NbMoS4, sheet
functional: DFT-LDA
workfunction: 6.19 eV

monoclinic N6Sc5Y (P2/m)
functional: PET-MAD-S 1.6 (machine-learned potential)
bulk modulus K: 183 GPa

orthorhombic Cd2S2SnTe (Imm2)
functional: PET-OMat-S (machine-learned potential)
lowest zone-centre optic mode frequency (negative when imaginary): -77.01 cm^-1

AuGaCl4 (C2/m), at 3 GPa
functional: vdW-DF-cx
calculated lowest direct bandgap: 2.572 eV

monoclinic MnTe2Zn (Cm), in the CdMnTe2 lattice
functional: HSE06 hybrid DFT
magnetic moment per atom: 0.00 μ_B/atom

tetragonal Al2PSb (P-4m2)
functional: PET-OMat-S (machine-learned potential)
atomic volume: 25.2 Å³/atom

monoclinic VCl2 (vanadium(II) chloride) (C2/m), +2.25% (001) biaxial strain
functional: PBE+D3(BJ)
calculated E_gap: 1.30 eV

MgCu2-type Al2Ca
functional: DFT-LDA
density of states within about 0.2 eV of the Fermi energy: 0.483 states/eV per atom

orthorhombic CdO4SnZn (Pmc21)
functional: GGA-PBE
atomic volume: 13.5 Å³/atom

orthorhombic Mo2S3Te (Imm2)
functional: PBE+D3(BJ)
directionally averaged hole effective mass (harmonic mean): 2.617 m0

MnWO4 (P2/c), +1.5% biaxial strain in the (100) plane
functional: GGA-PBE
maximum spin magnetic moment on a single atom: 4.423 μB
expt.: MnWO4 (P2/c): ordered moment = 4.6 μB (for Mn, at a low temperature, by neutron powder diffraction, on a polycrystal)

hexagonal C3Ta5 (P63/mcm)
functional: GGA-PBE
remark: doubtful: it includes the strain energy of another functional's geometry
formation energy from the elements: 0.11 eV atom⁻¹